Simulation summary

With r2SCAN+rVV10, we obtain for chalcopyrite BeGeP2 a volume per atom of 17.4 Å³/atom. With HSE06+D3, we obtain for stannic selenide (space group P21/c) a volume per atom of 29.7 Å³/atom. Experiment gives SnSe2 (P-3m1) a volume of 25.74 Å³/atom (diffraction). Calculations on YTh3 (space group Pm-3m) with r2SCAN+rVV10, for the best-conducting or the mean polarisation yield an E_pl of the lowest plasmon mode (best-conducting or average polarization) of 8.96 eV. Calculations on YAgO2 (space group P63/mmc) with r2SCAN yield a modulus of rigidity of 31 GPa and a tensile modulus of 84 GPa.